{"formula": "1T-PtS2", "sg": "P-3m1", "xc": "r2SCAN+rVV10", "formation energy [eV/atom]": -0.44, "experimental value": "formation enthalpy = -108.8 kJ/mol, or -0.3759 eV/atom"}
{"formula": "C15 Fe2Zr", "sg": "Fd-3m", "xc": "PBE", "formation energy [eV/atom]": -0.30, "experimental value": "formation enthalpy = -0.26 eV/atom"}
{"formula": "Heusler SnHfNi2", "xc": "optB88-vdW", "formation energy [eV/atom]": -0.48}
{"formula": "zinc-blende CuI", "xc": "revPBE", "formation energy [eV/atom]": -0.12, "experimental value": "formation enthalpy = -67.8 kJ/mol (298.15 K)"}
{"formula": "Li2GeO3", "sg": "Cmc21", "xc": "PBE+D3", "formation energy [eV/atom]": -2.04}
{"formula": "NbNi3", "sg": "Pmmn", "xc": "PBEsol", "formation energy [eV/atom]": -0.33, "experimental value": "formation enthalpy = -130 kJ/mol (give or take 0.049, by calorimetry)"}
{"formula": "tetragonal U3Si", "xc": "revTPSS", "formation energy [eV/atom]": -0.28, "experimental value": "formation enthalpy = -22 kcal/mol (298 K)"}
{"formula": "L21 AlMnCu2", "xc": "revTPSS", "formation energy [eV/atom]": -0.14}
{"formula": "barium titanium oxide (BaTi5O11)", "sg": "P21/c", "xc": "revPBE", "formation energy [eV/atom]": -2.92}
{"formula": "LuNi intermetallic", "sg": "Pnma", "xc": "PBE", "formation energy [eV/atom]": -0.49, "experimental value": "formation enthalpy = -95 kJ/mol (give or take 0.023, by high-temperature direct synthesis calorimetry)"}
{"formula": "EuLiPSe4", "sg": "Ama2", "xc": "HSE06", "formation energy [eV/atom]": -1.03}
{"formula": "demicheleite-(Cl) (BiSCl)", "sg": "Pnma", "xc": "revPBE", "remark": "it relaxed far from the starting structure", "formation energy [eV/atom]": -0.63, "experimental value": "formation enthalpy = -207.5 kJ/mol, or -0.7169 eV/atom (powder, 298 K, decomposition pressure measurements)"}